TiTaSiGe (space group Pmmm), +1% uniaxial strain along [100] by GGA-PBE → computed E<sub>g</sub> 0.0 eV
alpha-lithium aluminium oxide, +1.6% uniaxial strain along [1-100] by HSE06@PBE → computed E<sub>g</sub> 7.8 eV
CsCl-type iron monoaluminide, +0.8% biaxial strain in the (001) plane by r²SCAN → computed E<sub>g</sub> 0.0 eV; vs lab value: unstrained FeAl (Pm-3m): band gap = 0 eV (metallic, no gap)
AuPTe2O8 (space group P2) by HSE06@PBE → computed E<sub>g</sub> 1.1 eV
wurtzite MgO (space group P63mc), -2% biaxial strain in the (10-10) plane by GW (G₀W₀@PBE) → computed E<sub>g</sub> 5.6 eV; vs lab value: unstrained MgO (rocksalt, Fm-3m): band gap = 7.77 eV (300 K)
cubic H<sub>6</sub>OsSr<sub>2</sub> (space group No. 225) by HSE06@PBE → computed E<sub>g</sub> 3.7 eV
trigonal ordered Mg<sub>0.25</sub>Cd<sub>0.75</sub>O (space group No. 156), -0.5% uniaxial strain along [0001] by HSE06@PBE → computed E<sub>g</sub> 1.4 eV
rhombohedral ordered In<sub>0.5</sub>Al<sub>1.5</sub>O<sub>3</sub> (space group No. 146), -1.2% biaxial strain in the (0001) plane by HSE06@PBE → computed E<sub>g</sub> 5.6 eV
cuprite-type disilver oxide (space group No. 224) by GW (G₀W₀@PBE) → computed E<sub>g</sub> 1.0 eV; vs lab value: band gap = 1.2 eV
FeCoPtMn (space group Pmmm) by GGA-PBEsol (remark: not the ground state) → computed E<sub>g</sub> 0.0 eV
trigonal C<sub>5</sub>GeSi<sub>4</sub>Sn<sub>2</sub> (space group No. 156) by r2SCAN+rVV10 → computed E<sub>g</sub> 0.0 eV
hexagonal ordered GaSe<sub>0.5</sub>S<sub>0.5</sub> (space group No. 187) by GLLB-SC → computed E<sub>g</sub> 1.9 eV
tetragonal O<sub>8</sub>ReSb<sub>2</sub>Ta (space group No. 82) by AM05 → computed E<sub>g</sub> 0.0 eV
monoclinic C<sub>7</sub>Nb<sub>5</sub>Ta<sub>2</sub> (space group No. 12), C2/m order with 38% unlike pairs by TPSS → computed E<sub>g</sub> 0.0 eV
hexagonal As<sub>3</sub>Cd<sub>4</sub>Cu (space group No. 187), at 1.5 GPa by GGA-PBEsol → computed E<sub>g</sub> 0.0 eV
rhombohedral Bi<sub>2</sub>MgZr (space group No. 166), -1% uniaxial strain along [0001] by r²SCAN → computed E<sub>g</sub> 0.0 eV